Lu8CoIn3 (P63mc): calculated and measured properties

Lattice constant c
- measured: 6.798 Å (X-ray powder diffraction)
- calculated, DFT-PBE: 6.87 Å

Lattice constant a
- measured: 10.117 Å (X-ray powder diffraction)
- calculated, DFT-PBE: 10.14 Å